{"compound": "Co2Si", "space_group": "Fm-3m", "method": "PBE", "heat of formation [eV per atom]": -0.20, "experiment": "Co2Si (Pnma): formation enthalpy -27.6 kcal/mol (298 K, listed as formation energy)"}
{"compound": "La2YLuO6", "space_group": "Pm", "method": "vdW-DF-C09", "remark": "doubtful: it includes the strain energy of another functional's geometry", "heat of formation [eV per atom]": -3.68}
{"compound": "PbCdTe2", "space_group": "Pmn2_1", "method": "PET-MAD-S 1.6 (machine-learned potential)", "remark": "doubtful: it relaxed to a cell whose proportions differ from the given one's by over 8%", "heat of formation [eV per atom]": -0.47}
{"compound": "SiGa", "space_group": "P6_3/mmc", "method": "r2SCAN", "remark": "doubtful: it includes the strain energy of another functional's geometry", "heat of formation [eV per atom]": 0.43}
{"compound": "AuCdIn8", "space_group": "C222", "method": "PET-OMAD-S (machine-learned potential)", "heat of formation [eV per atom]": -0.04}
{"compound": "LaScAl2O6", "space_group": "I-42m", "method": "MACE-MPA-0 (machine-learned potential)", "heat of formation [eV per atom]": -3.34}
{"compound": "VWC", "space_group": "P3m1", "method": "SevenNet-l3i5 (machine-learned potential)", "heat of formation [eV per atom]": -0.27}
{"compound": "Pt3In3BC", "space_group": "Amm2", "method": "PBE", "heat of formation [eV per atom]": 0.25}
{"compound": "NbCu", "space_group": "R-3m", "method": "SevenNet-0 (machine-learned potential)", "heat of formation [eV per atom]": 0.26}
{"compound": "LiLaO2", "space_group": "P4/mmm", "method": "PBE+D3(BJ)", "heat of formation [eV per atom]": -2.82}
{"compound": "B2 RuAl", "method": "SevenNet-0 (machine-learned potential)", "heat of formation [eV per atom]": -0.69, "experiment": "formation enthalpy -109 kJ/mol (calorimetry)"}
{"compound": "Zr6CO", "space_group": "P312", "method": "PBE", "remark": "doubtful: it includes the strain energy of another functional's geometry", "heat of formation [eV per atom]": -0.93}
{"compound": "NbMo2ReS8", "space_group": "P-6m2", "method": "rVV10", "remark": "doubtful: it includes the strain energy of another functional's geometry", "heat of formation [eV per atom]": -0.83}
{"compound": "Ta3SbS10", "space_group": "P4mm", "method": "PET-OMat-S (machine-learned potential)", "heat of formation [eV per atom]": -0.29}
{"compound": "MnCo2NiB2", "space_group": "Cm", "method": "PBEsol", "heat of formation [eV per atom]": -0.32}
{"compound": "InSbSe2Te", "space_group": "R3m", "method": "LDA", "heat of formation [eV per atom]": -0.28}
{"compound": "In2AlBAs4", "space_group": "Cm", "method": "r2SCAN", "heat of formation [eV per atom]": -0.15}
{"compound": "Sc3Ga2N5", "space_group": "C2/m", "method": "PBE", "remark": "doubtful: it includes the strain energy of another functional's geometry", "heat of formation [eV per atom]": -1.09}
{"compound": "GeSi5C6", "space_group": "P3m1", "method": "r2SCAN", "heat of formation [eV per atom]": -0.24}
{"compound": "Nb3Pt3SnGeSi2", "space_group": "Pm", "method": "r2SCAN", "heat of formation [eV per atom]": -0.45}
{"compound": "Ga2AlAs3", "space_group": "Cc", "method": "PET-OMat-S (machine-learned potential)", "heat of formation [eV per atom]": -0.38}
{"compound": "TaP4", "space_group": "P4/mmm", "method": "LDA", "remark": "doubtful: it includes the strain energy of another functional's geometry", "heat of formation [eV per atom]": -0.29}
{"compound": "Sr2MnOsO6", "space_group": "P4/mmm", "method": "PBE", "heat of formation [eV per atom]": -1.99}
{"compound": "Cu2InN", "space_group": "Cmcm", "method": "PET-MAD-S 1.6 (machine-learned potential)", "heat of formation [eV per atom]": 0.38}